Ca2Co4Al9Si5 [P-3m1] was studied in DFT (r2SCAN), where its density ρ equals 3.45 g cm⁻³, its energy relative to competing phases equals 76 meV/atom, its E_coh equals 4.29 eV per atom and its DOS(E_F) equals 0.39 per eV per atom. When BiOBr (P4/nmm) is measured, the density is 8.08 g/cm³ (tetragonal, 298 K). tetragonal BiOBr [P4/nmm] was studied in r2SCAN+D4, where its density ρ equals 7.97 g cm⁻³ and its energy relative to competing phases equals -79 meV/atom. K4Ca(CN2)3 [Im-3m] was studied in r2SCAN+U ΔSCF, scaled to measurement, where its position of the lowest-energy 4f-5d absorption band of Eu(II) equals 2.83 eV and its 5d → 4f emission energy E_em of Eu²⁺ equals 2.56 eV. In the lab, NpSb2 (Cmce) shows an ordered moment of 1.9 μB (LaSb2 type, for Np). NpSb2 [Cmce] was studied in DFT (r2SCAN), where its largest site-resolved magnetic moment equals 3.77 μB, its J_s equals 0.00 T, its absolute value of the spin polarization at E_F equals 0.0 % and its energy of the lowest non-ferromagnetic order relative to the ferromagnetic state equals -8 meV per magnetic atom. When PtTe (R-3m) is measured, the volume is 22.65 Å³/atom (diffraction). Within r2SCAN+D4, PtTe [R-3m] is found to have an atomic volume of 23 Å3/atom. Within DFT (r2SCAN), Li2ThN2 [P-3m1] is found to have a ΔH_f of -1.2 eV per atom. Within VASP (PBEsol), tantalum-doped MoS2 containing 10 mol% WS2, with a dopant concentration of 10^20.7 cm⁻³, after growth in 10^−2 bar of hydrogen at 1100 °C and anion share 0.75 followed by annealing at 500 °C (remark: hydrogen from H2 or its compound with the anion, whichever gives it the lower chemical potential) is found to have a log10 of the hole concentration in cm⁻³ of 20.70, an acceptor energy level of 0.0992 eV, a log10 of the solubility limit in cm⁻³ of 21.02 and a dopant chemical potential relative to saturation of -0.271 eV. 25 um 2H-GaN with 2E15/cm3 doping was studied in PBE bands corrected to HSE06 with PBE electron-phonon scattering, in an energy-diffusion equation, where its field at which an electron creates 10⁴ electron–hole pairs per centimetre travelled equals 3.66 MV/cm. platinum(IV) sulfide (PtS2) [P21/c] was studied in hybrid DFT (HSE06), where its calculated minimum direct band gap equals 2.55 eV. the In2PSb/InAs heterostructure with a cation-first interface and +0.1% strain in InAs was studied in HSE06 with PBE spin-orbit shift and PBE potential alignment (remark: positive if it keeps its carrier in the second material), where its valence band discontinuity equals -0.304 eV and its conduction band edge offset equals 0.293 eV. Within DFT-PBE, La2Bi(001) surface [I4/mmm] is found to have a vacuum work function of 2.5 eV. Within DFT (r2SCAN), ZnPtF6 [R-3] is found to have an ε_∞ (r2SCAN) of 3.02. Experimentally, CuGaI4 (I-4) has a volume of 35.91 Å³/atom (diffraction). CuGaI4 [I-4] was studied in DFT (r2SCAN), where its atomic volume equals 38 Å3/atom. In the lab, Bi2WO6 (Pca21) shows a density of 9.5 g/cm³. Within DFT (r2SCAN), russellite BWO is found to have a density ρ of 9.28 g cm⁻³, an energy relative to competing phases of -44 meV/atom and an E_coh of 5.13 eV per atom. In the lab, ScNi2Ga (Fm-3m) shows a volume of 13.67 Å³/atom (diffraction). Heusler ScNi2Ga was studied in DFT (r2SCAN), where its atomic volume equals 13 Å3/atom. Measurements on Cs2TeCl6 (Fm-3m) find a volume of 31.65 Å³/atom (diffraction). Within r2SCAN+rVV10, vacancy-ordered double perovskite cesium hexachlorotellurate [Fm-3m] is found to have an atomic volume of 31 Å3/atom. Within our DFT code (r2SCAN), 4H-SiC, doped with 10^20.35 cm⁻³ Al, grown at 1600 °C with anion share 1 is found to have a log10 of the hole concentration in cm⁻³ of 20.35, a log₁₀(compensating charge density/cm⁻³) of 16.23 and a dopant chemical potential relative to saturation of 0.263 eV. Within DFT (r2SCAN), Dy8H [P-3m1] (remark: 4f moments left out) is found to have a magnetic moment of 0.3 μ_B/atom. Experiment gives the (111) surface of Al (Fm-3m) a work function of 4.25 eV (fcc, (111) face). Within DFT-PBE, a (111)-oriented surface of aluminum (Al) [Fm-3m] is found to have a vacuum work function of 4.0 eV. Within hybrid DFT (HSE06), elpasolite cesium sodium lanthanum chloride is found to have a calculated band-gap energy of 6.5 eV. Within HSE (33% exact exchange) with PBEsol spin-orbit shift, GaSb, doped with 10^20.36 cm⁻³ Zn, grown at 700 °C with anion share 0.8 is found to have an acceptor energy level of 0.0106 eV. AgHg(011) surface [Pmma] was studied in DFT (r2SCAN), where its surface energy per unit area equals 0.5 J/m^2. Within DFT (r2SCAN), LiBe4AlN4 [C2/m] is found to have an atomic volume of 7 Å3/atom. Within VASP (PBEsol), MoSe2, doped with 10^20.7 cm⁻³ Nb, grown at 1100 °C with anion share 0.65 is found to have a log10 of the hole concentration in cm⁻³ of 20.70, an acceptor energy level of 0.0840 eV, a log10 of the solubility limit in cm⁻³ of 21.17 and a dopant chemical potential relative to saturation of -0.343 eV. Within r2SCAN+rVV10, CsAlS2 [C2/c] is found to have a ΔH_f of -1.6 eV per atom. Within r2SCAN+rVV10, the (0001) surface of Ti2InN [P63/mmc] is found to have a surface energy per unit area of 2.1 J/m^2. YRhSi [Pnma] was studied in r2SCAN+rVV10, where its magnetic moment equals 0.0 μ_B/atom. Ca3(CN2)S2 [C2/m] was studied in DFT (r2SCAN), where its density ρ equals 2.48 g cm⁻³, its energy relative to competing phases equals 43 meV/atom and its E_coh equals 5.37 eV per atom. The (10-10) surface of NiAs-type RhBi [P63/mmc] was studied in DFT-PBE, where its vacuum work function equals 4.3 eV. Within DFT (r2SCAN), LaPoI [P21/c] is found to have a density ρ of 6.21 g cm⁻³, an energy relative to competing phases of 26 meV/atom and an E_coh of 4.09 eV per atom. Within DFT (r2SCAN), AcAgO2 [R-3m] is found to have a ΔH_f of -2.3 eV per atom. PbSnF8 [P4/mmm] was studied in r2SCAN+rVV10, where its atomic volume equals 13 Å3/atom.